{"formula": "monoclinic AlInAsSb", "sg": "Pm", "case": "under uniaxial strain of +0.75% in the [100] direction", "xc": "r2SCAN", "volume [Å³/atom]": 28.9}
{"formula": "monoclinic AlGaYN3", "sg": "Cm", "case": "under uniaxial strain of -1.5% in the [100] direction", "xc": "MACE-MPA-0 (machine-learned potential)", "volume [Å³/atom]": 13.0}
{"formula": "rhombohedral Ga3Al2N3As2", "sg": "R3m", "xc": "rev-vdW-DF2", "volume [Å³/atom]": 15.8}
{"formula": "tetragonal Al4Ni11Co4Mn", "sg": "P4/mmm", "xc": "PBE", "volume [Å³/atom]": 11.3}
{"formula": "orthorhombic Sn8CuAu", "sg": "C222", "xc": "PBE", "volume [Å³/atom]": 25.5}
{"formula": "CuCl", "sg": "Fm-3m", "xc": "revPBE", "volume [Å³/atom]": 17.8, "experiment": "CuCl (P63mc): volume 21.25 Å³/atom (diffraction)"}
{"formula": "Bi2FeAlO6", "sg": "Fm-3m", "xc": "PBE", "volume [Å³/atom]": 11.0}
{"formula": "orthorhombic Pb2Cs2Br5I", "sg": "Cmmm", "case": "ε_biax = +1.6% in the (010) plane", "xc": "PBEsol", "volume [Å³/atom]": 43.1}
{"formula": "tetragonal Ga4NPAs2", "sg": "P-42m", "xc": "GFN1-xTB (tight binding)", "volume [Å³/atom]": 20.5}
{"formula": "orthorhombic PbSnO3", "sg": "Amm2", "case": "ε_biax = -1.2% in the (001) plane", "xc": "AM05", "volume [Å³/atom]": 14.0, "experiment": "unstrained PbSnO3 (Fd-3m): volume 15.39 Å³/atom (diffraction)"}
{"formula": "cubic lithium hydride", "sg": "Fm-3m", "xc": "PBE+D3", "volume [Å³/atom]": 7.5, "experiment": "volume 8.45 Å³/atom (diffraction)"}
{"formula": "LiCdNi2F7", "sg": "Imma", "xc": "PBE+U", "volume [Å³/atom]": 12.2}
{"formula": "cubic perovskite HgCsCl3", "xc": "PBE", "volume [Å³/atom]": 31.5, "experiment": "volume 32.20 Å³/atom (diffraction)"}
{"formula": "tetragonal Na2K2OI2", "sg": "I4/mmm", "xc": "r2SCAN", "volume [Å³/atom]": 30.9}
{"formula": "α-titanium", "xc": "PET-OMat-S (machine-learned potential)", "volume [Å³/atom]": 17.3, "experiment": "volume 17.64 Å³/atom (diffraction)"}
{"formula": "orthorhombic ordered TaSi0.5Ge0.5", "sg": "Pmm2", "case": "under uniaxial strain of +0.5% in the [010] direction", "xc": "r2SCAN", "volume [Å³/atom]": 16.3}
{"formula": "cubic diindium monoxide", "sg": "Pn-3m", "xc": "SevenNet-l3i5 (machine-learned potential)", "volume [Å³/atom]": 24.0}
{"formula": "Cs2RuCl6", "sg": "Fm-3m", "case": "+1.5% uniaxial strain along [001]", "xc": "CHGNet 0.3.0 (machine-learned potential)", "volume [Å³/atom]": 32.9}
{"formula": "CoPt", "sg": "Pm-3m", "xc": "LDA", "volume [Å³/atom]": 12.7, "experiment": "CoPt (P4/mmm): volume 13.34 Å³/atom (diffraction)"}
{"formula": "ZrTiSn2Se8", "sg": "P2/m", "xc": "vdW-DF-cx", "volume [Å³/atom]": 25.4}
{"formula": "rhombohedral AlGaPt", "sg": "R-3m", "xc": "PBEsol", "volume [Å³/atom]": 17.3}
{"formula": "merenskyite (palladium ditelluride)", "case": "at a pressure of 1.5 GPa", "xc": "rSCAN", "volume [Å³/atom]": 24.5, "experiment": "PdTe2 (P-3m1) at ambient pressure: volume 23.90 Å³/atom (113 K, diffraction)"}
{"formula": "tetragonal silicon(IV) oxide", "sg": "I4_1/amd", "xc": "PBE+D3", "volume [Å³/atom]": 8.8, "experiment": "SiO2 (P3221): volume 12.57 Å³/atom (diffraction)"}
{"formula": "tetragonal SnZnO2", "sg": "P4/nmm", "xc": "LDA", "volume [Å³/atom]": 14.2}